DFT results

When Ga16Ge15As8Te8 (P3m1) is calculated with DFT-r2SCAN, the net magnetic moment is 0.0 μB/atom.
We ran DFT-HSE06 on PbLu5Y6O18 (Pm) and found that its computed band gap with spin-orbit coupling is 2.28 eV.
We ran r2SCAN+rVV10 on Bi15MoAs8S12 (P3m1) (remark: the magnetic order is undecided) and found that its largest atomic moment is 1.94 μB, its magnetisation is 0.04 T and its lead of parallel spins over the best other order is 0.0 meV per magnetic atom.
When InB4O6 (R-3) is calculated with DFT-r2SCAN, the shear modulus is 19 GPa and the Young's modulus is 49 GPa.
We ran HSE06+D3 on TlGaO2(OH)2 (P2_1/c) and found that its formation energy is -1.2 eV/atom.
Experiment gives AlTaO4 (alumotantite, Pbcn) a density of 7.47 g/cm³. When AlTaO4 (P-421m) is calculated with DFT-HSE06, the computed least direct gap is 4.42 eV, the density is 7.32 g/cm³ and the energy above competing phases is 46 meV/atom.
We ran DFT-r2SCAN on the (10-10) surface plane of Ru3Al (P6_3/mmc) and found that its surface energy is 2.1 J/m2.
In the lab, NbSi2 (P6222) shows a bulk modulus of 191.5 GPa (single crystal, resonant ultrasound spectroscopy). When C11b NbSi2 is calculated with DFT-r2SCAN, the bulk modulus is 180 GPa.
When Ba2CdMnO4 (P3_121) is calculated with r2SCAN+U, the bulk modulus is 76 GPa.
We ran RPBE on the (103) surface plane of Li5NiCu2Sn3 (I-4m2) and found that its adsorption energy of whole H2 in RPBE is -0.21 eV.
We ran DFT-r2SCAN on ZrTiSi (I4/mmm) and found that its density is 5.22 g/cm³, its cohesive energy is 5.84 eV/atom and its states at Fermi level is 0.505 per eV per atom.
We ran DFT-r2SCAN on IrPd8Au3Sn12 (P2/m) and found that its formation energy is -0.4 eV/atom.